Calculated properties

r2SCAN run on SrCaNI (P-6m2) finished: aggregate compressional wave velocity VP = 4.522 km/s, speed of sound (shear waves, polycrystal) = 2.626 km/s, θD from the mean sound velocity = 296.9 K
PET-OMat-S (machine-learned potential) run on TiPt3Au2 (Cmmm) (remark: without LO-TO splitting) finished: highest Γ-point phonon frequency = 227 cm⁻¹
HSE06 run on HfO2 (Pbcn), +0.75% uniaxial strain along [001] finished: atomic volume = 12.1 Å³ per atom; vs expt.: unstrained HfO2 (P21/c): volume = 11.53 Å³/atom (diffraction)
LDA run on PtRu (R-3m) finished: θD from the mean sound velocity = 422.7 K
HISS run on AGS (R-3m), +0.75% shear deformation between [11-20] and [1-100] (remark: doubtful) finished: conduction-band effective mass = 0.33 m0
PBEsol run on IrMn (P4/mmm), biaxial ε∥ = +0.5%, (001) plane finished: atomic volume = 12.7 Å³ per atom; vs expt.: unstrained IrMn (P4/mmm): volume = 13.53 Å³/atom (diffraction)
TM run on Cd5ZnSSe5 (P3m1), biaxial ε∥ = -1%, (0001) plane finished: theoretical band gap = 0.75 eV
rev-vdW-DF2 run on Nb2WCo4Ni (Pmmm) finished: DOS near EF (about ±0.2 eV) = 0.949 states/eV per atom
PET-OMat-S (machine-learned potential) run on Ta4CuAgGa2 (Pm) finished: K0 = 130 GPa
MACE-MPA-0 (machine-learned potential) run on Sc5AsSe4 (Immm) finished: K0 = 72 GPa
r2SCAN run on LaIr3Ni2 (P6/mmm) finished: K0 = 214 GPa
r²SCAN+D3(BJ) run on C6H6IP (P21/m) finished: atomic volume = 13.4 Å³ per atom
rev-vdW-DF2 run on Hf2MoSe6 (C2/m) finished: total magnetic moment per atom = 0.10 μB/atom
HSE06 run on CuPbF6 (P-3) (remark: doubtful) finished: theoretical band gap = 0.00 eV
PBEsol run on Ag2SbScSe4 (Ama2) finished: atomic volume = 27.7 Å³ per atom
r2SCAN run on SrMoWS6 (C2/m) finished: energy relative to the ordered C2 structure = 2.246 meV/atom
r²SCAN-L run on scandium disilicide (Cmcm) finished: atomic volume = 16.9 Å³ per atom; vs expt.: ScSi2 (P6/mmm): volume = 14.97 Å³/atom (diffraction)
r2SCAN run on Nb4Ti4Ru4Al3Ga (P-43m) finished: formation energy from the elements = -0.45 eV atom⁻¹
TM run on Ti2NiSi2 (P4/mbm) finished: theoretical band gap = 0.00 eV
r2SCAN run on HgSiCl6 (R-3) finished: conduction-band effective mass = 0.49 m0
r²SCAN+rVV10 run on In2PSb (Pmc21) finished: theoretical band gap = 0.19 eV
PBEsol run on MgIn2HfN4 (P2/m) (remark: doubtful: two programs disagree under PBEsol) finished: n(589 nm) = 3.371, 193 nm extinction coefficient = 1.808
PBEsol run on Nb6AlGa (Amm2) finished: DOS near EF (about ±0.2 eV) = 0.602 states/eV per atom
HSE06 run on Cs2HfO3 (P21/c) finished: theoretical band gap = 4.48 eV